With MACE-MPA-0 (machine-learned potential), we obtain for calcium metaniobate [C2/m, no. 12] a ΔHf of -2.95 eV per atom. In the lab, CaNb2O6 (Pbcn) shows a formation enthalpy of -2664 kJ/mol, or -3.068 eV/atom (powder, 298.15 K). With r2SCAN meta-GGA, we obtain for Hf₂HgC [Cmcm, no. 63] a calculated band gap Eg of 0.00 eV. Calculations on CsCrSb₂S₇ [C2, no. 5] (spins up-up-down) with SCAN0 (remark: doubtful: the step to a band edge, which was taken from another method's bands, may not hold here) yield a calculated band gap Eg of 3.09 eV. Calculations on magnesium germanium arsenide [P4̄m2, no. 115] with r2SCAN meta-GGA yield a C33 of 103.7 GPa, a C44 of 32.49 GPa, a Voigt-Reuss-Hill Poisson ratio ν_VRH of 0.304, an aggregate compressional wave velocity VP of 4.795 km s⁻¹, a S-wave velocity of the polycrystalline material of 2.546 km s⁻¹ and a θD from the mean sound velocity of 291.3 K. Calculations on LaSc3S6 [Imm2] with SCAN yield a CBM effective mass of 0.71 mₑ. Calculations on 8H-zinc sulfide (started as P63mc) with TM yield a ΔHf of -0.78 eV per atom. Measurements on ZnS (phase not stated) find a formation enthalpy of -206 kJ/mol (298 K). With rev-vdW-DF2, we obtain for PbCu₂SiTe₄ [I222, no. 23] (remark: doubtful: it includes the strain energy of another functional's geometry) a ΔHf of -0.01 eV per atom. With r2SCAN meta-GGA, we obtain for Cd3Hg2Zn3S8 [P3m1] a hole effective mass mh* harmonically averaged over directions of 0.402 mₑ. Calculations on Cs₂SnBrCl₃I₂ [Cm, no. 8] with r2SCAN meta-GGA (remark: doubtful) yield a hole effective mass mh* harmonically averaged over directions of 1.002 mₑ. Calculations on SrInVF₆ [P312, no. 149] with HSE06 hybrid DFT yield a density of 3.505 g/cm³, a mean nearest-neighbor separation of 2.104 Å, a lattice parameter a of 5.985 Å, a lattice parameter c of 5.611 Å and a ⟨d⟩ from the Sr site to its 6 NNs of 2.422 Å. With mBJ, we obtain for CsK₂RhO₂ [I4/mmm, no. 139] (+3% biaxial strain in the (001) plane) a calculated band gap Eg of 2.19 eV. Calculations on Cs₂PbHgCl₆ [Fm3̄m, no. 225] with MS2 yield a calculated minimum vertical band gap of 2.358 eV. Calculations on Pt3CoGe4 [Pm] with PET-OMat-S (machine-learned potential) yield a ΔHf of -0.41 eV per atom. Calculations on C14H4Te12 [P21] with DD-r2SCANH yield a calculated band gap Eg of 1.54 eV. Calculations on Pt₃Ni₄ [Immm, no. 71] (spins alternating (010) planes) with r2SCAN meta-GGA yield a density of states within about 0.4 eV of the Fermi energy of 1.138 states/eV per atom, a maximum spin magnetic moment on a single atom of 0.893 Bohr magnetons and an E − E(FM start) of 49.46 meV per Ni atom. With mBEEF, we obtain for ε-iron (+3.6% shear strain between [11-20] and [1-100]) a density of states within about 0.2 eV of the Fermi energy of 1.144 states/eV per atom, an average Fermi velocity of 3.725 10⁵ m/s, an energy relative to the unstrained structure of 7.602 meV/atom and a τ_shear of 7.222 GPa. Calculations on Ag2TiGaO4 [C2/m] with PBEsol+DMFT yield a maximum long-time d-shell magnetic moment in the paramagnetic phase of 0.302 Bohr magnetons, a maximum short-time (τ = 0) d-shell moment of 1.313 Bohr magnetons and a quasiparticle mass enhancement of 1.404. Calculations on In5P2AsSb2 [I-4m2] with HSEsol yield a calculated minimum vertical band gap of 0.258 eV. With r2SCAN meta-GGA, we obtain for SrPdF₆ [R3̄, no. 148] a bulk modulus K of 23 GPa. With PET-OMAD-S (machine-learned potential), we obtain for CsTl₂NbTe₄ [I4̄2m, no. 121] (remark: without LO-TO splitting) an ω_max(Γ) of 262 cm-1. With HSE06 hybrid DFT, we obtain for AuAg [P2₁/m, no. 11] (on the lattice of AuIn) a density of states within about 0.2 eV of the Fermi energy of 0.258 states/eV per atom. Calculations on Sc₆WO₁₂ [R3̄, no. 148] (+2% uniaxial strain along [1-100], other dimensions held) with HSE06 hybrid DFT yield a mean nearest-neighbor separation of 2.006 Å, a minimum distance from O to its nearest neighbors of 1.914 Å and a longest center-to-vertex distance in the O coordination polyhedron of 2.258 Å. With r2SCAN meta-GGA, we obtain for HgCd₃Se₂Te₂ [R3m, no. 160] (-1% biaxial strain in the (10-10) plane) a cell volume per atom of 31.8 Å³ per atom. With EAM (force field), we obtain for FeCo₂NiPd [P1, no. 1] a ΔE relative to the P1̄ ordered structure (80% unlike pairs) of 0.969 meV/atom.